With r2SCAN, we obtain for tetragonal magnesium titanium molybdenum nitride (Mg3Ti4Mo2N9) (I41/a) a density of 5.55 g/cm³, a cohesive energy of 5.71 eV/atom and a states at Fermi level of 0.272 per eV per atom.
Calculations on monoclinic niobium boride (NbB3) (C2/m) with a learned potential, on a structure that the potential relaxed and DFT didn't yield a volume by a learned potential, on a structure that it relaxed and DFT didn't of 8.56 Å³ per atom, a formation energy by a learned potential, on a structure that it relaxed and DFT didn't of -0.519 eV per atom and an energy above rivals by a learned potential, on a structure that it relaxed and DFT didn't of 55 meV per atom.
Calculations on orthorhombic Nb-Cu-Al compound NbCuAl (Amm2) with r2SCAN yield a calculated band gap of 0.00 eV.
With r2SCAN, we obtain for KClO4 (Pnma) a volume of 14.9 Å³ per atom. When it is measured, the volume is 14.80 Å³/atom (120 K, diffraction).
Calculations on orthorhombic chromium titanium fluoride (CrTiF6) (Imma) with r2SCAN+U yield a largest atomic moment of 2.45 μB, a magnetisation of 0.34 T and a lead of parallel spins over the best other order of 1 meV per magnetic atom.
With PBE, we obtain for orthorhombic titanium rhodium arsenide (TiRhAs) (Pnma) a density of 8.22 g/cm³, an energy above competing phases of -112 meV/atom, a cohesive energy of 5.54 eV/atom and a states at Fermi level of 0.17 per eV per atom.
Calculations on cubic Ti-Pd-Cd compound TiPd2Cd (Fm-3m) with r2SCAN yield a magnetic moment of 0.00 μB per atom.
With r2SCAN+rVV10, we obtain for SrSiAsP (I212121) a volume of 23.9 Å³ per atom.